Calculations on C4H6I2N2Zn (Cmcm, no. 63) with rVV10 (remark: without LO-TO splitting) yield a highest zone-center phonon frequency of 3051 cm-1.
With MACE-MPA-0 (machine-learned potential), we obtain for intermetallic Zr2Co2Sn (P4/mbm, no. 127) (remark: without LO-TO splitting) a highest zone-center phonon frequency of 198 cm-1.
With DFT-PBEsol, we obtain for Ag2MgGeS2Se2 (Fmm2, no. 42) (remark: without LO-TO splitting) a highest zone-center phonon frequency of 341 cm-1.
With HSE06+D3(BJ), we obtain for C3F6 (P-1, no. 2) (2 GPa) (remark: without LO-TO splitting) a highest zone-center phonon frequency of 1867 cm-1.
With DFT-PBEsol, we obtain for intermetallic TiPt7 (P-6m2, no. 187) (remark: without LO-TO splitting) a highest zone-center phonon frequency of 190 cm-1.
Calculations on RbAgSiF6 (P312, no. 149) with DFT (LDA) (remark: without LO-TO splitting) yield a highest zone-center phonon frequency of 722 cm-1.
With rVV10, we obtain for C7H4NiO2S7 (C2/c, no. 15) (2 GPa) (remark: without LO-TO splitting) a highest zone-center phonon frequency of 3055 cm-1.
Calculations on C7H10NO5P (P-1, no. 2) with HSE06+D3(BJ) (remark: without LO-TO splitting) yield a highest zone-center phonon frequency of 3265 cm-1.
With DFT-HSE06, we obtain for BaAg2Ge3 (P6/mmm) (remark: without LO-TO splitting) a highest zone-center phonon frequency of 180 cm-1.
Calculations on intermetallic Nb4Mo3Co2 (P-3m1, no. 164) with PET-OMat-S (machine-learned potential) (remark: without LO-TO splitting) yield a highest zone-center phonon frequency of 229 cm-1.
As measured, unstrained SiO2 (rutile (stishovite), P42/mnm) has a highest zone-centre phonon of 967 cm⁻¹ (Raman scattering). With DFT-PBEsol, we obtain for SiO2 (P21/c) (-3% biaxial strain in the (001) plane) (remark: without LO-TO splitting) a highest zone-center phonon frequency of 1242 cm-1.
With DFT-PBEsol, we obtain for SnBi2HfO6 (tin bismuth hafnium oxide) (R3, no. 146) (remark: without LO-TO splitting) a highest zone-center phonon frequency of 597 cm-1.